Calculated properties

Q: What does DFT (PBEsol) give for the (100) surface of ZrSe2 (Pca21) (10.0 Å film)?
A: The VBM depth below vacuum is 4.11 eV.
As measured, ZrSe2 (P-3m1) has an ionisation energy of 6.12 eV (single crystal, (001) face, photoemission).